Simulation summary

rhombohedral titanium bismuth scandium oxide (TiBiSc2O6) (space group R32), external pressure of 4 GPa
functional: GGA-PBE
net spin moment: 0.08 μ_B/atom

rhombohedral BiBPAs (space group R3m)
functional: GGA-PBE
DOS at E_F: 0.349 states/eV per atom

halite (sodium chloride)
functional: LDA
atomic volume: 20.7 Å3/atom
lab value: volume 22.43 Å³/atom (298 K, diffraction)

tetragonal magnesium zinc oxide (Mg3Zn2O5) (space group I4/mmm), external pressure of 20 GPa
functional: GGA-PBE
CBM effective mass: 0.35 m0

trigonal Al3P2As (space group P3m1), uniaxially strained by +0.75% along [0001]
functional: GFN1-xTB (tight binding)
strain energy E_s: 0.427 meV/atom
uniaxial stress σ (positive in tension): 0.859 GPa

rhombohedral intermetallic InGaBi2 (space group R3m)
functional: GGA-PBEsol
N(E) within ~0.2 eV of E_F: 0.119 states/eV per atom

1T-hafnium disulfide, +1.5% (0001) biaxial strain
functional: GGA-PBE
calculated band-gap energy: 0.92 eV
lab value: unstrained HfS2 (P-3m1): band gap 1.9 eV

Ru2GeSi (space group P21/m)
functional: MACE-MPA-0 (machine-learned potential)
softest optical mode frequency at q = 0 (negative if unstable): 110.2 cm⁻¹

trigonal intermetallic Hf3Nb2 (space group P3m1)
functional: RPBE
N(E) within ~0.2 eV of E_F: 1.287 states/eV per atom

rhombohedral indium gallium nitride (InGa4N5) (space group R3m)
functional: GGA-PBE
calculated minimum vertical band gap: 0.521 eV
lab value: InGa4N5 (alloy, P63mc): band gap 2.66 eV (film, 45 nm, band-edge photoluminescence peak)

BiVBr6, sheet, +2% uniaxial strain along a shortest lattice vector
functional: HSE06
net spin moment: 0.25 μ_B/atom

FeCo2IrAl8 (space group P4/mmm), at 4 GPa
functional: GGA-PBEsol
atomic volume: 14.8 Å3/atom